Calculated properties

Q: What does hybrid DFT (HSE06) give for Na5Nb2Se8I5 (space group P1)?
A: The calculated E_g is 1.72 eV.

Experiment gives AlF3 (R-3c) a band gap of 11.0 eV (approximate value).
Task: estimate the DFT (r2SCAN) result for alpha-AlF3 (space group R-3c).
Answer: calculated E_g 9.00 eV

In the lab, YTaO4 (C2/c) shows a band gap of 5.0 eV (transmittance).
Task: estimate the hybrid DFT (HSE06) result for M-yttrium tantalate.
Answer: calculated E_g 5.75 eV

Q: What does DFT (r2SCAN) give for Mg2MnNCl3 (space group P3m1)?
A: The calculated E_g is 0.00 eV.

Q: What does r2SCAN+U give for MnFe2GeO6 (space group R3)?
A: The calculated E_g is 1.59 eV.

Task: estimate the DFT (r2SCAN) result for WNiP2 (space group P63/mmc).
Answer: calculated E_g 0.00 eV

Task: estimate the hybrid DFT (HSE06) result for the barium magnesium iron hydride BaMg2FeH8 (space group P-3m1).
Answer: calculated E_g 3.52 eV

In the lab, SrHfO3 (Pm-3m) shows a band gap of 6.1 eV (cubic perovskite).
Task: estimate the PBE0 result for cubic strontium hafnate (space group Pm-3m).
Answer: calculated E_g 6.11 eV